DFT results

H7ReSr3 (space group P63/mmc) by DFT (PBEsol) → directionally averaged hole effective mass (harmonic mean) 2.219 m_e
ClCuPZn, nanosheet by DFT (PBE) → formation energy per atom -0.2 eV atom⁻¹
fcc cobalt by r2SCAN meta-GGA → net spin moment 1.8 μ_B/atom [observed: saturation moment per atom 1.74 μB (fcc, saturation magnetization)]
SnHgSTe (space group Pmm2) by DFT-LDA → calculated bandgap energy 0.0 eV
InBN2 (space group P-6m2) by DFT-LDA (remark: doubtful: it includes the strain energy of another functional's geometry) → formation energy per atom 0.8 eV atom⁻¹
W5Mo2 (space group Fmmm) by SevenNet-0 (machine-learned potential) → min. optical phonon freq. at Γ (imag. as negative) 28.26 1/cm
FeInO3 (space group R32), +3% uniaxial strain along [0001] by DFT (PBE) → highest spin moment of any atom 3.814 μB, strain energy E_s 5.107 meV atom⁻¹, uniaxial stress σ (positive in tension) 4.897 GPa
MnI2O6 (space group P21) by r2SCAN meta-GGA → highest spin moment of any atom 4.530 μB [observed: ordered moment 4.26 μB (for Mn, 1.6 K, neutron powder diffraction)]